SiO₂ (P3₁21)
functional: HSE06@PBE
theoretical energy gap: 7.87 eV
observed: band gap = 8.9 eV (α-quartz)

B2 RbCl, biaxially strained by +1% in the (110) plane, cell otherwise fixed
functional: PBE
CBM effective mass: 0.37 m_e
observed: unstrained RbCl (Fm-3m): electron mass = 1 m_e (polaron mass, low magnetic field, approximate, cyclotron resonance)

half-Heusler TiNiSi
functional: PBE
lattice constant a: 5.575 Å
density: 5.162 g/cm³
mean NN distance: 2.414 Å
shortest Si–X distance (X in the first shell): 2.414 Å
maximum first-shell Si–neighbour separation r_max: 2.414 Å

GeTiO₄ (Cmmm)
functional: MACE-MPA-0 (machine-learned potential)
VRH shear modulus G: 111.4 GPa
Hill-averaged Young's modulus: 279.2 GPa
Poisson's ratio (Voigt–Reuss–Hill average): 0.253
longitudinal wave speed c_L in a polycrystal: 8.212 km s⁻¹
v_t (polycrystal): 4.720 km s⁻¹
elastic Debye temperature θ_D: 719.4 K

HfZrW₄ (F4̄3m)
functional: r2SCAN
remark: doubtful: it includes the strain energy of another functional's geometry
E_f: -0.16 eV/atom

Sr2MnF6 (Cmce)
functional: r2SCAN
maximum spin magnetic moment on a single atom: 4.580 μB

Sn₄PtSe₁₀ (P3̄m1), +2% [112̄0] uniaxial strain
functional: r²SCAN+rVV10
mean transverse strain ε_trans: -0.728 %

GaTeCl, ultrathin sheet
functional: PBE
CBM depth below vacuum: 4.35 eV

LiMnPO₄ (P4̄2c)
functional: r²SCAN0
theoretical energy gap: 5.57 eV

GaAlSb₂ (R3m)
functional: PET-OMAD-S+D3(BJ) (machine-learned potential)
remark: without LO-TO splitting
highest optical phonon frequency at Γ: 328 cm-1

BaTe₂ (I4/mcm)
functional: PBE
lowest optical phonon frequency at Γ (imaginary shown as negative): -26.01 cm-1

AgCrSe₂ (R3m)
functional: PET-OMat-S (machine-learned potential)
remark: without LO-TO splitting
highest optical phonon frequency at Γ: 258 cm-1
observed: highest zone-centre phonon = 263.7 cm⁻¹ (single crystal, in the basal plane, 14 K, infrared reflectivity)

VInO₃ (R3c)
functional: PBE
magnetic moment: 0.40 μB per atom

TiSiO₄ (F4̄3m)
functional: r2SCAN
CBM effective mass: 3.84 m_e

anatase (TiO₂), shear strain of +3% between the [110] and [001] directions
functional: GFN1-xTB (tight binding)
E_strained − E_unstrained: 1.105 meV per atom
τ: 1.240 GPa

Co₂SbVO₆ (Cmcm)
functional: PBE+U
magnetic moment: 0.00 μB per atom

Fe₃SO₆ (R3), at a pressure of 10 GPa
functional: r2SCAN
volumetric strain: -12.07 %

Al₄N₃F₃ (C2), biaxially strained by +2% in the (001) plane, cell otherwise fixed
functional: PBE
mean NN distance: 1.895 Å
shortest Al–X distance (X in the first shell): 1.869 Å
maximum first-shell Al–neighbour separation r_max: 2.246 Å

BaSrNb2O6 (Fm-3m)
functional: SevenNet-l3i5 (machine-learned potential)
B_0: 169 GPa

WMoTe₄ (P2₁/m)
functional: PBE+D3(BJ)
density of states within about 0.4 eV of the Fermi energy: 0.334 states/eV per atom

ReSSe, ultrathin sheet
functional: SCAN
remark: doubtful
electron work function: 4.17 eV

SbFe₇O₁₂ (Cm)
functional: r2SCAN
theoretical band gap on the k-point mesh, which may exceed the true gap (0 if below 0.1 eV): 0.63 eV

4H-SiC (P6₃mc), biaxial ε_∥ = -0.5%, (101̄0) plane
functional: Vashishta (force field)
atomic volume: 10.2 A^3/atom
observed: unstrained SiC (R3m): volume = 10.34 Å³/atom (diffraction)

HfTi5N6 (P-1), +1.2% biaxial strain in the (100) plane
functional: GFN1-xTB (tight binding)
atomic volume: 9.4 A^3/atom

Mo₂TiVO₈ (Pmmm)
functional: PET-OMat-S (machine-learned potential)
remark: doubtful: it relaxed to a cell whose proportions differ from the given one's by over 8%; without LO-TO splitting
highest optical phonon frequency at Γ: 745 cm-1

PbZnSSe (P3m1)
functional: PBEsol
m_h* (harmonic average over directions): 0.468 m_e
C11: 68.34 GPa
C12: 28.83 GPa
C13: 20.51 GPa
C33: 57.50 GPa

HfSi₄C₅ (I4̄)
functional: PBE
CBM effective mass: 1.42 m_e

CdHgI₄ (C2/m)
functional: RPBE
CBM effective mass: 0.47 m_e

NbWCo₆ (P6̄m2), biaxial ε_∥ = +1.2%, (0001) plane
functional: PBEsol
atomic volume: 11.5 A^3/atom

BaCaZrNbO₆ (F4̄3m), using the BaSrZrNbO₆ cell parameters
functional: PBEsol
mean NN distance: 2.195 Å
average nearest-neighbor distance at the 12-coordinate Ca site: 2.897 Å

GeSb₂SeTe₃, ultrathin sheet, biaxial strain ε_∥ = +4%
functional: PET-OMAD-S (machine-learned potential)
remark: without LO-TO splitting
highest optical phonon frequency at Γ: 165 cm-1

paraelectric LiNbO₃, biaxial ε_∥ = -0.5%, (0001) plane
functional: PBE
E_strained − E_unstrained: 0.577 meV per atom
avg. in-plane stress (+ = tension): -1.383 GPa